Within PBEsol+SOC, a sheet of GaAlTe2 (+0.8% biaxial strain in its plane) (remark: doubtful) is found to have an ionisation energy of 5.3 eV. Y4As2Te3 (space group P-6m2) was studied in DFT-r2SCAN (remark: without LO-TO splitting), where its highest phonon wavenumber at q = 0 (without LO–TO splitting) equals 220 1/cm. Within DFT-PBE, Sn3GeO8 (space group C2/m) is found to have a theoretical bandgap energy of 0.6 eV. Within DFT-PBE, SnSi2 (space group P-3m1) is found to have a volume per atom of 25 Å³/atom. Within DFT-PBE, Hf2Ni21B6 (space group Fm-3m) is found to have an E_f of -0.4 eV atom⁻¹. Within DFT-PBEsol, rock-salt SrSe (space group Fm-3m) (-2.4% uniaxial strain along [001]) (remark: doubtful) is found to have a me* of 0.37 m0. Experimentally, GeSe (orthorhombic layered, Pnma) has a smallest direct gap of 1.21 eV (300 K, photoreflectance). Within GW (G0W0 from PBE), rhombohedral GeSe (remark: doubtful: the step to a band edge, which was taken from another method's bands, may not hold here) is found to have a theoretical minimum direct band gap of 0.187 eV. Within DFT-PBEsol, SnSi3 (space group R3) is found to have a volume per atom of 23 Å³/atom. WTi3C4 (space group R-3m) was studied in DFT-PBEsol, where its lattice parameter along the a axis equals 3.040 angstrom, its c equals 29.93 angstrom, its ρ equals 7.812 g cm⁻³, its average nearest-neighbor distance ⟨dNN⟩ equals 2.148 angstrom, its minimum first-shell coordination distance d_min of C equals 2.140 angstrom and its maximum first-shell bond length around carbon equals 2.163 angstrom. ScVH2 (space group Pmmm) was studied in DFT-PBEsol, where its density of electronic states g(E) within roughly 0.2 eV on either side of the Fermi level equals 0.559 states/eV per atom. Zr4Cu4HgGe (space group Cmmm) (+0.5% biaxial strain in the (010) plane) was studied in DFT-PBEsol, where its volume per atom equals 17 Å³/atom. V4MnO10 (space group C2/m) was studied in PBE+U, where its volume per atom equals 12 Å³/atom. Within PET-OMat-S (machine-learned potential), Fe4CoPt2Ni (space group Cm) (-1.5% biaxial strain in the (001) plane) is found to have a volume per atom of 13 Å³/atom. Within DFT-r2SCAN, Ti4CrFe2Pt (space group R3m) (remark: doubtful) is found to have a density of electronic states g(E) within roughly 0.2 eV on either side of the Fermi level of 0.207 states/eV per atom. Heusler ZnCo2Ge was studied in DFT (LDA), where its lowest zone-center optical phonon frequency (negative if imaginary) equals 199.4 1/cm. Within rev-vdW-DF2, W2Se3Te (space group P3m1) (+3% biaxial strain in the (0001) plane) is found to have a theoretical bandgap energy of 0.4 eV.